Calculated properties

Task: estimate the GGA-PBE result for tetragonal ScPO4 (scandium phosphate) (space group I-4, no. 82) (+2.4% (001) biaxial strain).
Answer: volume per atom 22 Å³/atom
Experimentally, unstrained ScPO4 (I41/amd) has a volume of 10.43 Å³/atom (diffraction).

Task: estimate the GGA-PBEsol result for SnGe2Si5 (space group P3m1).
Answer: volume per atom 22 Å³/atom